| compound | symmetry | case | experiment | functional | result |
|---|---|---|---|---|---|
| ordered Si0.5Ge0.25Sn0.25 | Fmm2 | - | - | TASK | theoretical smallest direct gap 0.683 eV |
| LuBa2PO6 | Fm-3m | +1.6% biaxial strain in the (001) plane | - | HSE06 | theoretical smallest direct gap 6.109 eV; total energy per atom referenced to zero strain 6.127 meV per atom; avg. in-plane stress (+ = tension) 4.752 GPa |
| ordered MgP0.5As1.5 | Cmc2_1 | - | - | HSE06 | theoretical smallest direct gap 1.544 eV; hole conductivity effective mass (directional harmonic mean) 0.248 m_e |
| Mg2BaPAs | P3m1 | - | - | evGW0@r2SCAN | theoretical smallest direct gap 2.694 eV |
| TiSnPtS6 | R3 | +2.4% biaxial strain in the (0001) plane | - | HSEsol+SOC | theoretical smallest direct gap 1.460 eV |
| SiO2 | P2_1/c | - | SiO2 (P42/mnm): optical gap 8.75 eV (single crystal, 290 K, optical absorption threshold) | mTASK | theoretical smallest direct gap 9.381 eV |
| Ag2In2SeS3 | C2 | +0.5% biaxial strain in the (001) plane | - | HSE06 | theoretical smallest direct gap 1.372 eV; total energy per atom referenced to zero strain 0.256 meV per atom; avg. in-plane stress (+ = tension) 0.316 GPa |
| TaS2H | R3m | - | - | SOGGA11-X | theoretical smallest direct gap 4.616 eV |
| half-Heusler ScPdSb | F-43m | +1% biaxial strain in the (001) plane | - | r2SCAN | theoretical smallest direct gap 1.214 eV |
| scheelite-type LuVO4 | I41/a | +2.4% biaxial strain in the (110) plane | unstrained LuVO4 (I41/amd): band gap 3.79 eV (normal-incidence reflectance maximum) | TPSSh | theoretical smallest direct gap 3.463 eV |
| kyawthuite (SbBiO4) | - | - | - | M06-SX | theoretical smallest direct gap 4.269 eV |
| chalcopyrite AgAlS2 | I-42d | - | band gap 3.13 eV (single crystal, room-temperature gap) | mTASK | theoretical smallest direct gap 3.908 eV |
| In4GeO8 | C2/m | - | - | HSE06 | theoretical smallest direct gap 2.990 eV |
| SnSi5 | I-4m2 | - | - | LDA | theoretical smallest direct gap 0.223 eV |
| HgCuLiSiS4 | I-4 | - | - | HSE06 | theoretical smallest direct gap 2.200 eV |
| In5As2Sb3 | Imm2 | - | InAs0.4Sb0.6 (alloy, F-43m): optical gap 0.1 eV (298 K, approximate composition of gap minimum; may be raised by Moss-Burstein shift, optical absorption) | r2SCAN0 | theoretical smallest direct gap 0.820 eV |
| Zn2Cd2SeTe3 | Cm | - | - | PBEsol | theoretical smallest direct gap 0.547 eV |
| Ba2SF2 | P-3m1 | on the lattice of Sr2SF2 | - | AM05 | theoretical smallest direct gap 3.478 eV |
| CaIn2SnO6 | R3 | +1.5% biaxial strain in the (10-10) plane, other dimensions held | - | HSE06 | theoretical smallest direct gap 3.198 eV |
| HgF2 | Pnma | +3% uniaxial strain along [100] | - | GLLB-SC | theoretical smallest direct gap 2.782 eV |
| AlIrS | Pmn2_1 | on the lattice of IrGaS | - | TASK | theoretical smallest direct gap 1.201 eV |
| GaIn2Na3O6 | P-31m | +2% uniaxial strain along [0001] | - | DD-PBE0 | theoretical smallest direct gap 4.772 eV |
| SnPb3S2Se2 | R-3m | - | - | HSE06 | theoretical smallest direct gap 0.496 eV |
| Sr2HgO3 | R-3m | - | - | HSE06 | theoretical smallest direct gap 3.885 eV |
| Al2Ga2N3As | Cmm2 | - | - | HISS | theoretical smallest direct gap 0.772 eV |
| Mg3BN3 | P4/mmm | -1.6% biaxial strain in the (001) plane | - | mBJ | theoretical smallest direct gap 1.512 eV |
| AlIn2P2Sb | P3m1 | on the lattice of In2AlP2As | - | HSE06 | theoretical smallest direct gap 1.340 eV |
| SrMg2N2 | P-3m1 | +2% biaxial strain in the (0001) plane, other dimensions held | - | r2SCAN0 | theoretical smallest direct gap 3.827 eV; total energy per atom referenced to zero strain 8.744 meV per atom; avg. in-plane stress (+ = tension) 4.922 GPa |
| AgK2PO4 | I-42m | - | - | HSE06 | theoretical smallest direct gap 4.221 eV |
| SnSiSSe3 | P3m1 | on the lattice of SnGeSSe3 | - | r2SCAN+D3(BJ) | theoretical smallest direct gap 1.359 eV |
| delafossite GaCuO2 | - | +1.6% uniaxial strain along [0001] | GaCuO2 (Pna21): optical gap 1.47 eV (at an unstated temperature, by diffuse reflectance, on a powder) | HISS | theoretical smallest direct gap 4.659 eV |
| BSi2As | I-42d | on the lattice of BSi2P | - | HSE06 | theoretical smallest direct gap 0.532 eV |